Task: estimate the DFT (PBEsol) result for Ti4CN3 in Cmmm, no. 65 (-1% biaxial strain in the (100) plane).
Answer: density of states within about 0.2 eV of the Fermi energy 0.345 states/eV per atom, strain-induced change in total energy 3.890 meV atom⁻¹ and average of the two in-plane principal stresses (tension taken as positive) -6.510 GPa

Task: estimate the HSE06@PBE result for SiO2 in C2/c, no. 15 (-0.75% uniaxial strain along [100]).
Answer: calculated minimum vertical band gap 7.654 eV
Experiment gives unstrained SiO2 (P42/mnm) an optical gap of 8.75 eV (single crystal, 290 K, optical absorption threshold).

Q: What does PET-OMat-S (machine-learned potential) give for FeF3 in Pm-3m (-0.8% biaxial strain in the (001) plane)?
A: The strain-induced change in total energy is 1.607 meV atom⁻¹ and the average of the two in-plane principal stresses (tension taken as positive) is -2.203 GPa.

Task: estimate the DFT (PBEsol) result for ErZn in Pm-3m (on the lattice of LaZn).
Answer: net spin moment 1.21 μB/atom

Q: What does r2SCAN meta-GGA give for a free-standing 2D crystal of SnS?
A: The conduction band minimum below the vacuum level is 2.98 eV.

Task: estimate the DFT (PBEsol) result for RuSi in F-43m.
Answer: E − E(P213) 1073 meV atom⁻¹

Task: estimate the DFT-LDA result for MnNbS4 in P-6m2 (remark: not the ground state).
Answer: density of states within about 0.2 eV of the Fermi energy 0.709 states/eV per atom, spin polarization around the Fermi energy 26.28 % and largest single-site spin moment (m_max) 1.116 Bohr magnetons

Task: estimate the PBE+D3(BJ) result for InSbTe3 in R3m, no. 160 (+2% uniaxial strain along [11-20], other dimensions held).
Answer: strain-induced change in total energy 2.334 meV atom⁻¹ and uniaxial tensile stress (negative in compression) 1.224 GPa

Task: estimate the DFT (PBEsol) result for β-FeSO4 (+3% uniaxial strain along [001]).
Answer: lattice parameter a 8.606 angstrom, unit-cell parameter b 6.625 angstrom, cell length c 4.951 angstrom, density 3.574 g/cm³, average nearest-neighbour interatomic distance 1.571 angstrom and distance from sulfur to the closest atom in its first coordination shell 1.474 angstrom
Experimentally, FeSO4 (Pnma) has a = 8.704, b = 6.801, c = 4.787 Å (293 K, diffraction, on the paper's own axes). Experimentally, unstrained FeSO4 (orthorhombic) has a density of 3.65 g/cm³ (298 K).

Task: estimate the SevenNet-0 (machine-learned potential) result for CdZn2Al2O6 in R3m.
Answer: wavenumber of the lowest-lying optical phonon at the Brillouin zone centre (negative if imaginary) 47.51 1/cm

Task: estimate the rigid-ion Morse (force field) result for Ba2SrTi3O9 in Pmm2, no. 25 (-0.5% uniaxial strain along [100]) (remark: doubtful).
Answer: volume 12.6 Å³/atom

Task: estimate the optB88-vdW result for Sn3S2Se4 in C2/m, no. 12.
Answer: calculated minimum vertical band gap 0.557 eV

Q: What does DFT (PBE) give for Hf3ZrO8 in P-42m (+1% uniaxial strain along [001], other dimensions held)?
A: The me* is 0.94 mₑ.

Task: estimate the PET-OMAD-S (machine-learned potential) result for wurtzite Si0.5Ge0.5 in P63mc, no. 186 (+1.5% biaxial strain in the (0001) plane).
Answer: strain-induced change in total energy 5.080 meV atom⁻¹ and average of the two in-plane principal stresses (tension taken as positive) 2.492 GPa

Task: estimate the DFT (PBEsol) result for CsCl-type LiAg in Pm-3m.
Answer: average nearest-neighbour interatomic distance 2.688 angstrom, lattice parameter a 3.104 angstrom and average distance from the Li site to its 8 nearest neighbors 2.688 angstrom
In the lab, it shows a = 3.174 Å (cubic).

Task: estimate the PET-OMAD-S (machine-learned potential) result for Mo5B2Si in I4/mcm, no. 140.
Answer: volume 12.4 Å³/atom
Experimentally, it has a volume of 12.47 Å³/atom (diffraction).